Crystal & Symmetry & Case & Method & Remark & Result & measured \\
\hline
Ni3In2Sb2 & C2/m & - & DFT (LDA) & - & density of electronic states g(E) within roughly 0.2 eV on either side of the Fermi level 0.496 states/eV per atom & - \\
TaNb2Se6 & C2/m & -1.5% biaxial strain in the (001) plane & PBE+D3(BJ) & - & density of electronic states g(E) within roughly 0.2 eV on either side of the Fermi level 0.418 states/eV per atom; strain energy 5.234 meV atom⁻¹; average in-plane normal stress (+ tensile, − compressive) -2.619 GPa & - \\
monoclinic Ni₃Sn₃In & Cm & - & DFT (r2SCAN) & - & density of electronic states g(E) within roughly 0.2 eV on either side of the Fermi level 0.473 states/eV per atom & - \\
BiPbO2 & P63/mmc & on the lattice of AuPbO2 & DFT-PBE & - & density of electronic states g(E) within roughly 0.2 eV on either side of the Fermi level 0.816 states/eV per atom & - \\
TaNbN2 & P4/mmm & - & DFT-PBE & doubtful & density of electronic states g(E) within roughly 0.2 eV on either side of the Fermi level 0.455 states/eV per atom; average electron speed at the Fermi level 8.005 10⁵ m/s & - \\
Cu3Au-type PdAu₃ & - & +3% uniaxial strain along [001] & DFT-PBEsol & - & density of electronic states g(E) within roughly 0.2 eV on either side of the Fermi level 0.332 states/eV per atom; strain energy 2.716 meV atom⁻¹; uniaxial normal stress (compression negative) 1.800 GPa & - \\
hexagonal CsTiBr₃ & P6₃/mmc & +2% uniaxial strain along [1-100] & revPBE & - & density of electronic states g(E) within roughly 0.2 eV on either side of the Fermi level 0.762 states/eV per atom; spin polarization ratio near the Fermi energy 80.91 %; max. atomic spin moment ms 1.389 μ_B & - \\
TiVP2 & Imm2 & - & DFT-PBE & - & density of electronic states g(E) within roughly 0.2 eV on either side of the Fermi level 0.915 states/eV per atom; average electron speed at the Fermi level 1.800 10⁵ m/s; spin polarization ratio near the Fermi energy -18.72 %; max. atomic spin moment ms 0.164 μ_B & - \\
CuSbF4 & Cmmm & at 8 GPa & SCAN & doubtful & density of electronic states g(E) within roughly 0.2 eV on either side of the Fermi level 0.498 states/eV per atom & - \\
LiOs2AgO6 & R32 & - & DFT-PBE & - & density of electronic states g(E) within roughly 0.2 eV on either side of the Fermi level 0.605 states/eV per atom & - \\
trigonal Co₂Ni₂PbGe & P3m1 & at 5 GPa & SCAN & - & density of electronic states g(E) within roughly 0.2 eV on either side of the Fermi level 0.791 states/eV per atom & - \\
ZrMoS4 & P-6m2 & +1.5% uniaxial strain along [11-20], other dimensions held & DFT (r2SCAN) & doubtful & density of electronic states g(E) within roughly 0.2 eV on either side of the Fermi level 0.140 states/eV per atom & - \\
cubic Pb₂TiMoO₆ & Fm-3m & on the lattice of Ba2TiMoO6 & DFT-PBEsol & - & density of electronic states g(E) within roughly 0.2 eV on either side of the Fermi level 0.411 states/eV per atom & - \\
cubic antimony (Sb) & Im-3m & - & DFT (r2SCAN) & - & density of electronic states g(E) within roughly 0.2 eV on either side of the Fermi level 0.589 states/eV per atom; average electron speed at the Fermi level 14.82 10⁵ m/s; GH 26.55 GPa; E_VRH 70.08 GPa; Voigt-Reuss-Hill Poisson ratio ν_VRH 0.320; polycrystalline longitudinal sound velocity 3.646 km s⁻¹ & Sb (R-3m): Young's modulus = 77.9 GPa (298 K), Poisson's ratio = 0.251, longitudinal speed of sound = 3.14 km/s (298 K); Sb (trigonal, R-3m): shear modulus = 20 GPa \\
nickel (Ni) & - & - & SCAN & - & density of electronic states g(E) within roughly 0.2 eV on either side of the Fermi level 1.174 states/eV per atom; average electron speed at the Fermi level 3.648 10⁵ m/s; spin polarization ratio near the Fermi energy -76.30 %; max. atomic spin moment ms 0.769 μ_B & ordered moment = 0.62 μB (for Ni, neutron scattering) \\
monoclinic ordered W₀.₂₅Mo₀.₇₅N & C2/m & +2.4% biaxial strain in the (100) plane, other dimensions held & DFT (r2SCAN) & - & density of electronic states g(E) within roughly 0.2 eV on either side of the Fermi level 0.411 states/eV per atom; strain energy 26.65 meV atom⁻¹; average in-plane normal stress (+ tensile, − compressive) 17.02 GPa & - \\
rhombohedral VWCP & R3m & - & r²SCAN+rVV10 & - & density of electronic states g(E) within roughly 0.2 eV on either side of the Fermi level 0.495 states/eV per atom; average electron speed at the Fermi level 3.621 10⁵ m/s & - \\
MoReS4 & P-6m2 & - & DFT-PBE & - & density of electronic states g(E) within roughly 0.2 eV on either side of the Fermi level 0.526 states/eV per atom; spin polarization ratio near the Fermi energy 21.42 %; max. atomic spin moment ms 0.438 μ_B & - \\
monoclinic TiVWGe₆ & P2 & -1.2% uniaxial strain along [010] & DFT-PBE & - & density of electronic states g(E) within roughly 0.2 eV on either side of the Fermi level 0.459 states/eV per atom; strain energy 2.501 meV atom⁻¹; uniaxial normal stress (compression negative) -4.147 GPa & - \\
Ti6ZnAlC2 & P4/mmm & - & DFT-PBE & - & density of electronic states g(E) within roughly 0.2 eV on either side of the Fermi level 0.607 states/eV per atom & - \\
tetragonal LaPd₂Sb₂ & P4/nmm & +1% biaxial strain in the (100) plane & optB88-vdW & - & density of electronic states g(E) within roughly 0.2 eV on either side of the Fermi level 0.401 states/eV per atom; strain energy 0.851 meV atom⁻¹; average in-plane normal stress (+ tensile, − compressive) 0.665 GPa & - \\
L10 NiFe & P4/mmm & - & DFT-PBEsol & - & density of electronic states g(E) within roughly 0.2 eV on either side of the Fermi level 0.633 states/eV per atom; average electron speed at the Fermi level 4.644 10⁵ m/s; spin polarization ratio near the Fermi energy -29.57 %; max. atomic spin moment ms 2.536 μ_B & Fe0.5Ni0.5 (alloy, Fm-3m): ordered moment = 2.6 μB (for Fe, neutron diffraction and magnetometry) \\
MgCd2TeO6 & Fm-3m & - & DFT-PBEsol & doubtful & density of electronic states g(E) within roughly 0.2 eV on either side of the Fermi level 0.019 states/eV per atom & - \\
HfMoCSi & R3m & on the lattice of NbMoCSi & DFT (r2SCAN) & - & density of electronic states g(E) within roughly 0.2 eV on either side of the Fermi level 0.490 states/eV per atom; average electron speed at the Fermi level 3.865 10⁵ m/s & - \\
hexagonal Cd₃InPAs₂ & P-6m2 & - & RPBE & - & density of electronic states g(E) within roughly 0.2 eV on either side of the Fermi level 0.546 states/eV per atom & - \\
Sn2Cd3Se4Te & I4mm & - & DFT-PBE & - & density of electronic states g(E) within roughly 0.2 eV on either side of the Fermi level 0.121 states/eV per atom & - \\
orthorhombic PtAuRuAl & Pmmm & at 9 GPa & rSCAN & - & density of electronic states g(E) within roughly 0.2 eV on either side of the Fermi level 0.759 states/eV per atom; average electron speed at the Fermi level 4.114 10⁵ m/s & - \\
orthorhombic Au₂InAs & Pmn2₁ & - & DFT-PBE & - & density of electronic states g(E) within roughly 0.2 eV on either side of the Fermi level 0.347 states/eV per atom & - \\
1T-PtSe2 & P-3m1 & - & DFT (LDA) & - & density of electronic states g(E) within roughly 0.2 eV on either side of the Fermi level 0.259 states/eV per atom & - \\
hexagonal AgCuN & P6₃/mmc & started as P63/mmc & DFT-PBEsol & - & density of electronic states g(E) within roughly 0.2 eV on either side of the Fermi level 0.614 states/eV per atom & - \\
MoSnS3Se & P3m1 & - & DFT-PBE & doubtful & density of electronic states g(E) within roughly 0.2 eV on either side of the Fermi level 0.187 states/eV per atom & - \\
cubic Li₂Pb & Fd-3m & on the lattice of Ga2Pb & DFT-PBE & - & density of electronic states g(E) within roughly 0.2 eV on either side of the Fermi level 0.468 states/eV per atom & - \\